Simulation summary

Task: estimate the r2SCAN result for γ′-AlPt3.
Answer: heat of formation -0.7 eV per atom
In the lab, AlPt3 (P4/mbm) shows a formation enthalpy of -280 kJ/mol (quoted from the de Boer 1988 and Pretorius 1991 compilations).

Q: What does r2SCAN give for Mo2W7 (P-3m1) (on the lattice of Ti2W7)?
A: The average distance from each atom to its closest neighbor is 2.728 Å and the mean Mo-site bond distance (CN = 14) is 2.920 Å.

Task: estimate the HSE06 result for BeZn2O3 (Imm2).
Answer: volume 10 A^3/atom

Task: estimate the SevenNet-l3i5 (machine-learned potential) result for Ta3W2Ru (P4/mmm).
Answer: elastic stiffness constant C44 58.08 GPa, isotropic Poisson ratio (VRH) 0.407, vL (polycrystal) 4.217 km/s, S-wave velocity of the polycrystalline material 1.669 km/s and Debye temperature from elastic wave velocities 220.4 K

Q: What does HSE06 give for Mo3In (Pm-3n)?
A: The volume is 16 A^3/atom.

Task: estimate the r²SCAN+D3(BJ) result for Ba2Bi2O2S3 (C2/m) (-2.25% biaxial strain in the (100) plane, other dimensions held).
Answer: average electronic part of the relative permittivity 6.988 and direction-averaged n(0) 2.643

Task: estimate the PBEsol result for TiSiO4 (I41/amd).
Answer: volume 10 A^3/atom

Task: estimate the r²SCAN+rVV10 result for tin selenide (P3m1) (+2.4% biaxial strain in the (0001) plane, other dimensions held).
Answer: minimum optical phonon frequency ω_min at the Γ point (imaginary modes negative) 140.3 1/cm

Q: What does mBEEF give for LuNi4Au (F-43m)?
A: The volume is 13 A^3/atom.

Task: estimate the MACE-MPA-0 (machine-learned potential) result for Sr2Cr3As2O2 (I-4m2) (at 8 GPa).
Answer: volume 16 A^3/atom

Task: estimate the r²SCAN+D3(BJ)-ATM result for Sr4N2HCl (R-3m) (remark: doubtful).
Answer: hole effective mass (harmonic mean over directions) 3.198 m0

Task: estimate the PBEsol result for Fe3Ni3Sb2As (P-6) (remark: not the ground state).
Answer: minimum optical phonon frequency ω_min at the Γ point (imaginary modes negative) 60.55 1/cm

Q: What does PET-OMat-S (machine-learned potential) give for Si3C (Imm2)?
A: The volume is 15 A^3/atom.

Q: What does r2SCAN give for CaMnF6 (R-3) (remark: doubtful: it relaxed to a cell whose proportions differ from the given one's by over 8%)?
A: The maximum site-projected spin moment is 2.568 μ_B.

Q: What does PBEsol give for RbKS (P4/nmm)?
A: The conduction-band effective mass is 0.31 m0.

Task: estimate the SevenNet-0+D3(BJ) (machine-learned potential) result for NaPdO6Br (P312).
Answer: heat of formation -0.3 eV per atom